With GGA-PBEsol, we obtain for KNaNb<sub>2</sub>O<sub>6</sub> in Amm2 an elastic Debye temperature of 518.6 K. In experiments on KNaNb2O6 (alloy, Amm2), the Debye temperature is 513.1 K (from elastic constants, ultrasonic interferometry at 2.7-10.8 GPa).
With GGA-PBEsol, we obtain for AgAlTe<sub>2</sub> in Amm2 an elastic Debye temperature of 164.6 K.
Calculations on SrZnGe<sub>2</sub>O<sub>6</sub> in R-3 with GGA-PBEsol yield an elastic Debye temperature of 462.2 K.
Calculations on Zr<sub>3</sub>ZnP in Cmcm with GGA-PBEsol yield an elastic Debye temperature of 333.2 K.
With GGA-PBEsol, we obtain for YI<sub>3</sub>O<sub>9</sub> in P2<sub>1</sub>/c an elastic Debye temperature of 292.1 K.
With r²SCAN, we obtain for MnIn<sub>2</sub> in P4/mmm an elastic Debye temperature of 249.2 K.
Calculations on BiAsTe in Pnma with r²SCAN yield an elastic Debye temperature of 164.8 K.
Calculations on Pb<sub>4</sub>MgSe<sub>2</sub>Te<sub>3</sub> in I4mm with GGA-PBEsol yield an elastic Debye temperature of 184.5 K.
Calculations on InGa<sub>4</sub>P<sub>3</sub>Sb<sub>2</sub> in Imm2 with MACE-MPA-0 (machine-learned potential) yield an elastic Debye temperature of 279.6 K.
With r²SCAN, we obtain for Sc<sub>4</sub>SnAsTe<sub>2</sub> in P2/m an elastic Debye temperature of 325.9 K.
Calculations on Tl<sub>2</sub>FeF<sub>5</sub> in P4/mmm with PET-OMat-S (machine-learned potential) yield an elastic Debye temperature of 157.4 K.
Calculations on Ga5InP4Sb2 in Pmm2 with PET-OMat-S (machine-learned potential) yield an elastic Debye temperature of 319.4 K.
Calculations on K2GeBr4 in I4/mmm with GGA-PBEsol yield an elastic Debye temperature of 160.2 K.
Calculations on Ge3Sn2SiN8 in Pm with PET-MAD-S 1.6 (machine-learned potential) yield an elastic Debye temperature of 475.5 K.
Calculations on YGeTaO<sub>6</sub> in P312 with GGA-PBEsol yield an elastic Debye temperature of 484.7 K.
Calculations on Ba<sub>4</sub>Au<sub>2</sub>SbP in P2/m with r²SCAN yield an elastic Debye temperature of 147.4 K.